DFT results

Compound & Symmetry & Case & Functional & Remark & Result & measured \\
\hline
Cu$_{2}$Au & I4/mmm & -1% uniaxial strain along [110] & WC & - & density of states within about 0.2 eV of the Fermi level 0.303 states/eV per atom; mean Fermi velocity 10.29 10⁵ m/s & - \\
Ta2Mo2CN3 & P4/mmm & at 8 GPa & PBE & doubtful & density of states within about 0.2 eV of the Fermi level 0.603 states/eV per atom & - \\
orthorhombic Sr$_{2}$Si & Pnma & +1.5% biaxial strain in the (010) plane & PBE & - & longest distance from Si to its first shell of neighbours 3.849 Å; strain normal to the (010) plane -1.047 % & - \\
ordered Mg$_{0.25}$Cd$_{0.25}$Zn$_{0.5}$S & P3m1 & -0.5% biaxial strain in the (0001) plane & mBJ & - & theoretical band gap 3.3 eV & - \\
ordered In$_{0.25}$Al$_{0.75}$N & P3m1 & at 15 GPa & PBEsol & - & theoretical smallest direct gap 1.508 eV & - \\
NiCoRuSi$_{6}$ & I4mm & - & SevenNet-l3i5 (machine-learned potential) & - & lowest optical phonon at the zone centre (negative if imaginary) 118.6 cm⁻¹ & - \\
Mg3Zn5S7Se & P3m1 & -1% biaxial strain in the (11-20) plane & HSE06@PBE & - & theoretical band gap 2.8 eV & - \\
ordered Mg$_{0.4}$Cd$_{0.2}$Zn$_{0.4}$Se & Imm2 & - & PBEsol & - & mean electron effective mass 0.13 m_e & - \\
ordered Ge$_{0.25}$Si$_{0.75}$O$_{2}$ & Cmmm & -0.8% biaxial strain in the (001) plane & PBEsol & - & hole mass (harmonic mean over directions) 1.259 m_e; energy relative to the unstrained cell 1.655 meV/atom; mean in-plane stress, positive in tension -3.999 GPa & - \\
ordered Ca$_{0.5}$Sr$_{0.5}$SnO$_{3}$ & Amm2 & - & HSE06@PBE & - & theoretical band gap 3.2 eV & - \\
cubic GeTe & Fm-3m & +3% biaxial strain in the (001) plane & PBE & - & volume 29 Å³/atom & unstrained GeTe (Fm-3m): volume = 26.81 Å³/atom (diffraction) \\
rock-salt CaO & Fm$\bar{3}$m & - & LDA & - & theoretical smallest direct gap 3.856 eV & smallest direct gap = 6.88 eV (NaCl structure, 2 K, at X) \\
P-AuBr & - & - & LDA & - & volume 25 Å³/atom & volume = 28.02 Å³/atom (diffraction) \\
Sn$_{3}$S$_{5}$Se & P3m1 & - & PET-OMat-S+D3(BJ) (machine-learned potential) & without LO-TO splitting & highest zone-center phonon frequency 350 cm-1 & - \\
AgLi5AlSn & R3m & -0.8% uniaxial strain along [0001] & PBEsol & - & mean transverse strain 0.086 % & - \\
InSb & Pmmn & -1% uniaxial strain along [010] & PET-OMAD-S (machine-learned potential) & - & energy relative to the unstrained cell 0.970 meV/atom; uniaxial stress, positive in tension -1.196 GPa & - \\